With AM05, we obtain for Ba2FeWO6 (Fm-3m) a theoretical band gap of 0.00 eV.
Calculations on LiAuP2 (C2/m, monoclinic) with HSE06 hybrid DFT yield a theoretical band gap of 0.76 eV.
Calculations on Ag2VPO6 (C2/m, monoclinic) (+1% (010) biaxial strain) with v2-sregTM yield a theoretical band gap of 1.90 eV.
With HSE06 hybrid DFT, we obtain for Zn6Se5O (P31m) a theoretical band gap of 1.72 eV.
Calculations on Y3InZn2 (P4/mmm, tetragonal) with vdW-DF2 yield a theoretical band gap of 0.00 eV.
Calculations on indium monosulfide (InS) (Pnnm, orthorhombic) with HSE06 hybrid DFT (remark: doubtful: the result may owe much to the strain of another method's geometry) yield a theoretical band gap of 2.23 eV. As measured, InS (Pnnm) has a band gap of 2.07 eV (β, orthorhombic, indirect).
With HISS+SOC, we obtain for SrMgZnAl (F-43m, cubic) (at a pressure of 1.5 GPa) a theoretical band gap of 0.00 eV.
With HISS+SOC, we obtain for Hg2MgSe2Te (Immm, orthorhombic) a theoretical band gap of 0.00 eV.
With GW (G₀W₀@r²SCAN), we obtain for wurtzite zinc telluride (P6_3mc, hexagonal) ([0001]–[1-100] shear strain: +1.12%) a theoretical band gap of 2.52 eV. Measurements on ZnTe (P63mc) find a band gap of 2.3 eV (nanostructure, micro-photoluminescence of single nanowires at room temperature).
Calculations on LaAgPt2Tl2 (Cccm) with HSE06 hybrid DFT yield a theoretical band gap of 0.00 eV.
With r2SCAN meta-GGA, we obtain for LiTl (Pm-3m, cubic) a theoretical band gap of 0.00 eV.
Calculations on Sr2Ag2AsPO8 (Amm2, orthorhombic) with DFT (PBEsol) yield a theoretical band gap of 1.53 eV.
Calculations on WHfSi2 (P2_1/m, monoclinic) with HSE06 hybrid DFT yield a theoretical band gap of 0.00 eV.
Calculations on NaBeAs (P-6m2, hexagonal) with MN12-SX yield a theoretical band gap of 1.34 eV.
With r2SCAN meta-GGA, we obtain for SrLi2SiSSe3 (Cm, monoclinic) a theoretical band gap of 2.54 eV.
Calculations on CaEu2La3Zn3In3 (Imm2, orthorhombic) with r2SCAN meta-GGA yield a theoretical band gap of 0.00 eV.